Simulation summary

A neutral oxygen vacancy in Ag₂GeO₃ (silver metagermanate) (P2₁2₁2₁) was studied in HSE06, where its M_tot(with vacancy) − M_tot(pristine) equals 0.00 Bohr magnetons. Within r²SCAN+U, low quartz (silica) is found to have a bulk elastic modulus of 38 GPa. Measurements on it find a bulk modulus of 38 GPa (trigonal, polycrystal, 293 K). The (010) surface of Cu₂SiTe₃ (Cc) was studied in r2SCAN, where its surface energy σ equals 0.39 J/m². Zn₁₅RuO₁₂S₄ (Cm) was studied in r2SCAN, where its crystal density equals 5.41 g cm⁻³, its formation energy with respect to competing phases equals 150 meV/atom and its cohesive energy of the solid equals 3.59 eV per atom. Within r2SCAN, NbFe₃Ni₁₂ (Im3̄m) is found to have a ΔHf of -0.13 eV per atom. The (321) surface of La₃Te₄ (I4̄3d) was studied in r²SCAN+rVV10, where its surface energy σ equals 0.70 J/m². Within band alignment (HSE06, as a correction to r²SCAN), the (001) surface of Hf₃GeO₈ (I4̄2m) is found to have an electron barrier height Φe from cubic SiC calculated with HSE06 of 1.88 eV, a HSE06 valence band offset (hole barrier) from cubic SiC of 2.26 eV and a HSE06 barrier height min(Φe, Φh) from SiC (cubic) for the most stable surface orientation of 1.88 eV. Ca₃Bi₂O (Cmcm) was studied in r2SCAN, where its magnetization M equals 0.00 μ_B/atom. Bi2O2(SO4) (Pnma) was studied in HSE06, where its calculated direct band gap equals 3.88 eV. half-Heusler HfCoBi was studied in r²SCAN+rVV10, where its calculated band gap equals 1.14 eV. Within a hydrogen-like model (on r²SCAN+rVV10's band mass), an interstitial lithium atom in MgHg₂S₃ (Imm2) (remark: a hydrogen-like estimate) is found to have a donor ionisation energy (EC − ED) of 0.01 eV and a trap depth of the deepest defect level, relative to the nearest band edge of 0.01 eV. Within r²SCAN+U, alpha-manganese molybdate is found to have a ΔHf of -2.05 eV per atom. In the lab, it shows a formation enthalpy of -284.8 kcal/mol (298 K, solution calorimetry). Ni4Al (I4/m) was studied in r²SCAN+rVV10, where its crystal density equals 8.03 g cm⁻³, its formation energy with respect to competing phases equals 50 meV/atom, its cohesive energy of the solid equals 4.96 eV per atom and its DOS(EF) equals 0.86 per eV per atom. O'3-NaNiO2 (C2/m) was studied in PBEsol, where its calculated band gap equals 0.10 eV. RbMg₄As₂P (P4/mmm) was studied in r²SCAN+rVV10, where its cell volume per atom equals 25.0 Å^3/atom. Within r2SCAN, BaGaF₅ (P2₁2₁2₁) is found to have a cell volume per atom of 13.9 Å^3/atom. In the lab, it shows a volume of 14.02 Å³/atom (diffraction).